Simulation summary

Calculations on Li2H6SO3 in Amm2, orthorhombic with HSE06+D3 yield a max. Γ phonon freq. (computed cell) of 3757 cm-1.
Calculations on ordered Al0.25In0.75OCl in Fmm2, orthorhombic with LDA yield a mean atomic volume of 17.6 Å³/atom.
Calculations on Ca2Mg2AsSe2Cl in Imm2, orthorhombic with PBEsol (remark: doubtful: two programs disagree under PBEsol) yield a static k value of 28.4.
With HSE06, we obtain for SnGeHfO6 in P312 a lowest optical-branch frequency at the BZ center (negative for an imaginary mode) of 81.42 cm-1.
Calculations on ZnSiPSb in Cc, monoclinic (under biaxial strain of +1.5% in the (001) plane, other dimensions fixed) with r²SCAN+D3(BJ)-ATM (remark: doubtful) yield a mean electronic dielectric constant ε_∞ of 12.40 and a mean long-wavelength refractive index of 3.521.
Calculations on B1 scandium phosphide with HSE06 yield a mean atomic volume of 18.7 Å³/atom. Measurements on ScP (Fm-3m) find a volume of 18.74 Å³/atom (diffraction).
Calculations on Li7O2I3 in I4/mmm with PBEsol yield a static k value of 11.2.
Calculations on SnV3C2Ge2 in Pmm2, orthorhombic with r2SCAN yield an electronic density of states near the Fermi level (within about 0.2 eV) of 0.588 states/eV per atom, a spin polarization around the Fermi energy of 45.38 % and a maximum spin magnetic moment on a single atom of 1.401 Bohr magnetons.